First-principles data

Calculations on monoclinic Ti2Ir3Zn (C2/m) with DFT-PBEsol yield a total magnetic moment per atom of 0.00 μB/atom.
With the study of doping limits (r2SCAN, against HSE06's band edges), we obtain for rhombohedral ordered CdSe0.2S0.8 (R3m) an upper limit of the Fermi level under n-type doping, measured down from the CBM of -0.85 eV and a p-type dopability limit above the valence band edge of -0.20 eV.
With DFT-r2SCAN, we obtain for orthorhombic HfGeSi (Cmcm) a volume per atom of 17.0 A^3/atom.
With r2SCAN, against HSE06's band edges, we obtain for a K_Ba center in cubic BaPbTe2 (Fd-3m) a donor level below the CBM of 2.32 eV, a defect acceptor level above the valence band edge of 0.21 eV and a distance of the deepest charge transition level from the closer band edge of 0.21 eV.
With DFT-r2SCAN, we obtain for monoclinic Mg2SbN3 (C2/c) a bulk modulus of 167 GPa.
With DFT-r2SCAN, we obtain for orthorhombic Mo2TcGe3Si3 (P212121) a density of 7.42 g/cc, an E_compound − E_competing phases of 40 meV atom⁻¹, an E_coh of 5.10 eV per atom and a Fermi-level density of states of 0.23 per eV per atom.
With DFT-r2SCAN, we obtain for rhombohedral Tb2MgNi9Ga3B3 (R-3m) (remark: 4f levels left out) a calculated energy band gap of 0.00 eV.
With r2SCAN, from the Fermi surface, we obtain for orthorhombic YNi (Cmcm) a mean plasma frequency of 4.36 eV.
With DFT-r2SCAN, we obtain for trigonal RbZr2S3 (P-3m1) a total magnetic moment per atom of 0.00 μB/atom.
With r2SCAN+U+rVV10, we obtain for triclinic CuV2O6 (P-1) a formation enthalpy of -1.94 eV per atom.
With DFT-HSE06, we obtain for tetragonal LiY2AgTe4 (P-4) a calculated min. direct gap of 1.39 eV and a calculated band gap including spin-orbit coupling of 1.30 eV.
Calculations on trigonal Ba23HgSb8(BO3)8 (P3m1) with DD-RSH-CAM with spin-orbit coupling yield a calculated energy band gap of 1.76 eV.
Calculations on perovskite SrIrO3 (Pnma) with DFT-r2SCAN yield a bulk modulus of 189 GPa. As measured, it has a bulk modulus of 187.1 GPa.
With DFT-r2SCAN, we obtain for orthorhombic Ni4C(001) surface (Pmma) an E_surf of 1.07 J/m2.
With DFT-r2SCAN, we obtain for Hf3Ni4Si4 (Immm) a shear modulus μ of 121 GPa and an E-modulus of 300 GPa.
Calculations on tetragonal TlAlAs2 (I-42d) with DFT-r2SCAN yield a formation enthalpy of -0.27 eV per atom.
Calculations on tetragonal CuInSiSe4 (I-4) with r2SCAN+rVV10 yield a volume per atom of 24.6 A^3/atom.
Calculations on hexagonal Cu3Ta7O19(10-10) surface (P63/m) with DFT-PBEsol yield an E_surf of 1.13 J/m2.
Calculations on monoclinic Tl3LuIn2Se6 (C2/m) with r2SCAN+rVV10 yield a shear modulus μ of 23 GPa and an E-modulus of 59 GPa.
Calculations on monoclinic Sc2Zr4GeSe12 (C2/m) with DFT-r2SCAN yield a bulk modulus of 35 GPa.
Calculations on tetragonal Ba3Lu2O5I2 (I4/mmm) with DFT-r2SCAN yield a shear modulus μ of 24 GPa and an E-modulus of 58 GPa.
With DFT-r2SCAN, we obtain for orthorhombic Zr4Mn3Fe3Co2 (Amm2) a shear modulus μ of 74 GPa and an E-modulus of 187 GPa.
Calculations on trigonal Mg3Si2Te6 (P-31c) with DD-r2SCANH with spin-orbit coupling yield a calculated energy band gap of 2.19 eV.
With DFT-r2SCAN, we obtain for tetragonal KYZrO4 (P-421m) a weighted surface energy γ̄ (Wulff shape) of 0.60 J/m2, a Wulff area fraction of the main facet family of 63 %, an equilibrium crystal shape (ECS) flatness of 3.27, an elongation of the Wulff shape of 1, a Wulff shape sphericity Ψ of 0.73 and a formation energy E_f of 5 nm NPs of -3.250 eV per atom.
With DFT-r2SCAN, we obtain for orthorhombic Li3Ti3Ta5Co8Si8(021) surface (Amm2) (no spin) (remark: may be polar) an E_surf of 2.33 J/m2.
Calculations on trigonal Ti8CdB14Sb (P3m1) with r2SCAN, with faces that a learned potential relaxed and DFT didn't yield an E_f (5 nm NP, from slabs relaxed by MLIP, not DFT) of -0.813 eV per atom.
With r2SCAN+rVV10, we obtain for trigonal K2Sc6Te9 (P-3m1) a bulk modulus of 41 GPa.
Calculations on monoclinic Cs2SnS3 (C2/c) with DFT-r2SCAN yield a volume per atom of 34.4 A^3/atom.
With DFT-PBEsol, we obtain for orthorhombic TbMoSi (Pmmn) (remark: 4f moments left out) a total magnetic moment per atom of 0.00 μB/atom.
Calculations on tetragonal La3Sb2Se3(001) surface (P4/nmm) with DFT-r2SCAN (remark: on (001), next to La and Se) yield a r2SCAN H2(g) dissociative chemisorption barrier of 1.92 eV, a dissociation barrier of adsorbed H2 (r2SCAN) of 2.02 eV, an E_TS(H2 dissociation, r²SCAN) of 1.92 eV and an energy of dissociatively adsorbed H2 with adjacent fragments, using the r²SCAN functional of 1.91 eV.
Calculations on triclinic Sr16CuCo7Mo8O48 (P-1) with r2SCAN+U yield a bulk modulus of 146 GPa.
With DFT-r2SCAN, we obtain for tetragonal Ca4MgSn3(211) surface (I4/mcm) an E_surf of 0.66 J/m2.